Computed values

Q: What does PBEsol give for rock salt silver fluoride?
A: The mean atomic volume is 14.5 Å^3/atom.
When AgF (Fm-3m) is measured, the volume is 14.89 Å³/atom (diffraction).

Q: What does PBEsol give for tetragonal Ba3ZrTi2O9 [P4mm, tetragonal] (under 10 GPa)?
A: The mean atomic volume is 12.6 Å^3/atom.

Q: What does PET-OMat-S (machine-learned potential) give for orthorhombic ordered W0.5Mo0.5O3 [Pmm2, orthorhombic] (biaxial ε_∥ = +1.5%, (010) plane)?
A: The mean atomic volume is 14.7 Å^3/atom.

Task: estimate the PET-OMAD-S (machine-learned potential) result for tetragonal YScInN3 [I4mm, tetragonal].
Answer: mean atomic volume 12.7 Å^3/atom

Q: What does MACE-MPA-0+D3(BJ) (machine-learned potential) give for trigonal Ga2AlAs3 [P3m1, trigonal]?
A: The mean atomic volume is 22.8 Å^3/atom.

Task: estimate the LDA result for trigonal Ca3SnBr8 [P3m1, trigonal].
Answer: mean atomic volume 30.1 Å^3/atom

Task: estimate the PBE result for orthorhombic YZrFe2Co2 [Imm2, orthorhombic].
Answer: mean atomic volume 14.9 Å^3/atom

Q: What does PBEsol give for rhombohedral Hf3Nb2N5 [R-3m, rhombohedral]?
A: The mean atomic volume is 11.0 Å^3/atom.

Q: What does MACE-MPA-0+D3(BJ) (machine-learned potential) give for trigonal ordered In0.75Ga0.25Se [P3m1, trigonal]?
A: The mean atomic volume is 28.9 Å^3/atom.

Task: estimate the LDA result for KAlF4 [I-4m2].
Answer: mean atomic volume 14.0 Å^3/atom
In experiments on KAlF4 (P4/mbm), the volume is 13.06 Å³/atom (diffraction).

Task: estimate the PBEsol result for cubic PbTiO3 [Pm-3m] (started as Pmmm).
Answer: mean atomic volume 12.2 Å^3/atom
Measurements on PbTiO3 (P4mm) find a volume of 12.62 Å³/atom (298 K, diffraction).

Q: What does r2SCAN give for TaNbSi2 [Immm]?
A: The mean atomic volume is 15.6 Å^3/atom.